Simulation summary

Within PBE, AgYO₂ [R-3m, no. 166] is found to have a V/N of 16.8 Å^3/atom.
Within r2SCAN, Mn₄Be₃ [P6/mmm, no. 191] is found to have a V/N of 10.6 Å^3/atom.
ZrTaSi [I4/mmm, no. 139] was studied in PBE, where its V/N equals 18.3 Å^3/atom.
Within r2SCAN+D3, Ba2HfSe4 [Cmce] is found to have a V/N of 30.9 Å^3/atom.
Within r2SCAN, CaRu₂GeSi [P4/nmm, no. 129] is found to have a V/N of 17.4 Å^3/atom.
Bi₂NpO₆Cl [P-3, no. 147] (nonmagnetic calculation) was studied in r2SCAN+rVV10, where its V/N equals 18.7 Å^3/atom.
Rb₂MnOF₄ [P4/mmm, no. 123] was studied in r2SCAN+U, where its V/N equals 17.6 Å^3/atom.
Be4OF6 [P21] was studied in r2SCAN, where its V/N equals 9.5 Å^3/atom.
Within r2SCAN, Cs₂Ag₂Te₂Cl [I4/mmm, no. 139] is found to have a V/N of 34.0 Å^3/atom.
Within r2SCAN, YNi₃Fe₄O₁₂ [Im-3, no. 204] is found to have a V/N of 9.7 Å^3/atom.
NaRh₃B₂ [P6/mmm, no. 191] was studied in r2SCAN, where its V/N equals 12.7 Å^3/atom.
VSi [Pnma, no. 62] (nonmagnetic calculation) was studied in r2SCAN, where its V/N equals 13.9 Å^3/atom.
Within r2SCAN, MgPtSn₂ [Fm-3m, no. 225] is found to have a V/N of 20.6 Å^3/atom.
AlB2-type ThAl₂ was studied in r2SCAN, where its V/N equals 23.4 Å^3/atom. Experiment gives it a volume of 23.13 Å³/atom (diffraction).
Within PBE, Li₂CuAl [F-43m, no. 216] is found to have a V/N of 13.8 Å^3/atom.
Ca(OH)₂ [Pmn2₁, no. 31] was studied in r2SCAN+rVV10, where its V/N equals 10.2 Å^3/atom. Measurements on Ca(OH)2 (P-3m1) find a volume of 10.96 Å³/atom (diffraction).